First-principles data

Calculations on a sheet of MoS2 (+1.6% uniaxial strain in its plane, at right angles to a shortest lattice vector, other dimensions held) with HSE06@PBE yield a calculated smallest direct gap of 2.280 eV.
With MACE-MPA-0 (machine-learned potential), we obtain for SrSnNb2O6 (P4/mmm, tetragonal) a heat of formation of -2.43 eV per atom.
With AM05, we obtain for NiSi2 (Fm-3m) (+3% biaxial strain in the (001) plane) a V/N of 13.2 Å^3/atom. Experimentally, unstrained NiSi2 (Fm-3m) has a volume of 13.17 Å³/atom (diffraction).
With PET-MAD-S 1.6 (machine-learned potential), we obtain for Ir2GeSi (P21) (-0.75% biaxial strain in the (001) plane) an elastic strain energy of 1.125 meV per atom and a ⟨σ∥⟩ (tension positive) of -1.785 GPa.
With PBE, we obtain for a sheet of Bi2Se2Te an electron affinity of 4.89 eV.
Calculations on magnesium orthogermanate (Mg2GeO4) (P-3m1, trigonal) with PBE yield a V/N of 11.4 Å^3/atom. As measured, Mg2GeO4 (Fd-3m) has a volume of 10.01 Å³/atom (diffraction).
Calculations on HgZn2SeTe2 (I-4m2) with PBE (remark: doubtful: the gap is so narrow that the bands may be crossed or inverted) yield a calculated smallest direct gap of 0.086 eV.
Calculations on Y2Bi2Se3Te3 (Cm, monoclinic) (-3% (100) biaxial strain) with PBE+D3(BJ) yield a V/N of 29.3 Å^3/atom.
Calculations on Mg3Al2N4 (C2/c, monoclinic) (+1.2% strain applied along the [100] axis) with PET-OMAD-S (machine-learned potential) yield a V/N of 10.9 Å^3/atom.
Calculations on NaBiO2 (C2/c, monoclinic) with PBE yield a minimum first-shell distance around Bi of 2.140 angstrom and a longest Bi–X distance (X = first-shell neighbor) of 2.391 angstrom.
Calculations on an atomically thin sheet of Mo3Se5S (biaxially strained in plane by +0.75%) with HSE06 (remark: doubtful) yield an electron affinity of 4.09 eV.
Calculations on ZrNbO4 (P4/mmm, tetragonal) with PBEsol yield a mass per unit volume of 6.567 g/cc, a nearest-neighbor distance averaged over all atoms of 2.157 angstrom, a lattice parameter a of 3.552 angstrom, a unit-cell edge length c of 4.972 angstrom and a mean distance between the niobium site and the 8 closest atoms of 2.151 angstrom.
Calculations on tetragonal perovskite barium titanate (-1% strain applied along the [100] axis) with rigid-ion Morse (force field) (remark: doubtful) yield a lowest zone-center optical phonon frequency (negative if imaginary) of 192.3 cm^-1.
Calculations on cubic CaMoO3 with PBEsol yield a V/N of 11.9 Å^3/atom. When CaMoO3 (Pnma) is measured, the volume is 11.84 Å³/atom (diffraction).
Calculations on GaIn2BN4 (Pm) with vdW-DF-cx yield a reciprocal of the direction-averaged inverse hole effective mass of 0.235 m₀.
With PET-OMat-S (machine-learned potential), we obtain for ordered Mo0.5W0.5S2 (P-6m2, hexagonal) (remark: doubtful: it includes the strain energy of another functional's geometry) a heat of formation of -0.83 eV per atom.
With PBE, we obtain for InAuO (Cmme, orthorhombic) (-1% (100) biaxial strain) a density of states within about 0.2 eV of the Fermi energy of 0.086 states/eV per atom.
With SevenNet-0+D3(BJ) (machine-learned potential), we obtain for Li3Cl2F (I4/mmm, tetragonal) a bulk modulus B0 of 34 GPa.
Calculations on CdZnNbVO7 (P1, triclinic) (-1% (001) biaxial strain) with PBE yield a reciprocal of the direction-averaged inverse hole effective mass of 2.499 m₀, an elastic strain energy of 1.330 meV per atom and a ⟨σ∥⟩ (tension positive) of -1.456 GPa.
Calculations on In3AlO6 (R3) (+1.8% shear strain between [1-100] and [0001]) with PBEsol yield an electron band mass of 0.18 m₀.
With LAK, we obtain for L12 PdCu3 a V/N of 13.3 Å^3/atom. In the lab, it shows a volume of 12.56 Å³/atom (diffraction).
With PBEsol, we obtain for α-cesium lead iodide (Pm-3m, cubic) a V/N of 49.1 Å^3/atom. In the lab, CsPbI3 (Pnma) shows a volume of 44.51 Å³/atom (295 K, diffraction).
With PET-OMat-S (machine-learned potential), we obtain for Fe5Co3Ni2 (P4/mmm, tetragonal) a bulk modulus B0 of 161 GPa.
With LDA, we obtain for Sr2BiTaO6 (I4/m, tetragonal) a lowest zone-center optical phonon frequency (negative if imaginary) of -129.8 cm^-1.
Calculations on Hf3Ti3C4 (P3m1) with r2SCAN (remark: doubtful) yield a density of states within about 0.2 eV of the Fermi energy of 0.252 states/eV per atom.
Calculations on Ba4Zr3SnO12 (P4/mmm, tetragonal) with r2SCAN yield an electron band mass of 0.59 m₀.
Calculations on PtNi5Si3 (Amm2) with PBE yield a density of states within about 0.2 eV of the Fermi energy of 0.254 states/eV per atom.
With LDA, we obtain for NbMo3N4 (P2/m, monoclinic) (remark: doubtful: it includes the strain energy of another functional's geometry) a heat of formation of -0.98 eV per atom.
Calculations on anatase TiO2 (I41/amd) (+1.2% uniaxial strain along [001]) with PET-MAD-S 1.6 (machine-learned potential) yield a lowest zone-center optical phonon frequency (negative if imaginary) of 120.4 cm^-1.
Calculations on iron arsenic sulfide (FeAsS) (P2_1/c, monoclinic) with PBE yield an electron band mass of 2.67 m₀.
With r2SCAN, we obtain for Sn2PbSi (R3m, rhombohedral) (+2% strain applied along the [0001] axis) a lattice parameter a of 4.506 angstrom, a unit-cell edge length c of 22.60 angstrom, a mass per unit volume of 5.925 g/cc, a nearest-neighbor distance averaged over all atoms of 2.701 angstrom, a minimum first-shell distance around Pb of 2.746 angstrom and a longest Pb–X distance (X = first-shell neighbor) of 2.957 angstrom.
With LDA, we obtain for W2Mo2S7Se (P3m1, trigonal) (+1% (0001) biaxial strain) an electron band mass of 0.64 m₀.